Ruddlesden-Popper Ba2ZrO4 by rigid-ion Morse (force field) -> mean atomic volume 17.0 Å^3/atom [experiment: volume 17.16 Å³/atom (diffraction)]